Calculated properties

crystal; measured; functional; bulk modulus K calculated within the RPA [GPa]
pyrite copper disulfide; bulk modulus 99 GPa (powder, synchrotron X-ray diffraction in a diamond anvil cell to 29.6 GPa); the RPA on the bulk modulus (on r²SCAN's orbitals); 85